Calculated properties

Q: What does optB86b-vdW give for YbCl2 (Pbca)?
A: The volume is 24.3 Å³/atom.
Experiment gives it a volume of 25.61 Å³/atom (diffraction).

Task: estimate the HSE06 hybrid DFT result for Heusler MnFe$_2$Si.
Answer: volume 13.0 Å³/atom
Experiment gives MnFe2Si (Fm-3m) a volume of 10.92 Å³/atom (diffraction).

Q: What does HSEsol give for double perovskite TaAlCa$_2$O$_6$?
A: The volume is 10.8 Å³/atom.

Task: estimate the r2SCAN meta-GGA result for Sr$_4$V$_2$O$_{21}$Se$_6$ (Fdd2, orthorhombic).
Answer: volume 15.0 Å³/atom
Measurements on it find a volume of 14.90 Å³/atom (296 K, diffraction).

Task: estimate the optB88-vdW result for the cadmium telluride CdTe.
Answer: volume 35.7 Å³/atom
Measurements on CdTe (F-43m) find a volume of 34.01 Å³/atom (diffraction).

Q: What does DFT (PBEsol) give for Tl3PS4 (Pnma)?
A: The volume is 26.0 Å³/atom.
In experiments on it, the volume is 26.53 Å³/atom (diffraction).

Task: estimate the DFT-LDA result for the barium vanadium oxide Ba$_3$V$_2$O$_8$ (R$\bar{3}$m, rhombohedral).
Answer: volume 14.9 Å³/atom
Measurements on it find a volume of 15.79 Å³/atom (diffraction).

Q: What does B3LYP give for SrCrO4 (P21/c)?
A: The volume is 15.0 Å³/atom.
Experiment gives SrCrO4 (P21/c) a volume of 14.26 Å³/atom (diffraction).